Simulation summary

8H-SiC (P63mc) by DFT-r2SCAN => calculated energy gap 2.13 eV [experimental value: band gap = 2.8 eV (8-layer polytype, optical)]
Cu2SiSe2S (Cmc21) by r²SCAN+rVV10 => calculated energy gap 1.14 eV